Computed values

Formula, Symmetry, Functional, Atomic volume [Å³/atom], measured
LiV4O8, C2/m, r2SCAN+U, 10.8, -
YAgTe₂, "P4̄2₁m, #113", r2SCAN+rVV10, 29.3, -
CsYMgTe₂Se, "Cmcm, #63", r2SCAN+rVV10, 34.4, -
CaMg(AsO₄)F, "C2/c, #15", r2SCAN meta-GGA, 12.1, volume = 12.11 Å³/atom (diffraction)
Ca₃Mn₂Ag₂Bi₄, "C2, #5", r2SCAN+rVV10, 27.3, -
Zr₄OCl₄, "R3̄m, #166", r2SCAN+D4, 21.3, -
Li₅NiSb₂, "P4̄m2, #115", r2SCAN meta-GGA, 15.9, -
cubic EuF₂, -, r2SCAN+rVV10, 16.1, volume = 16.23 Å³/atom (diffraction)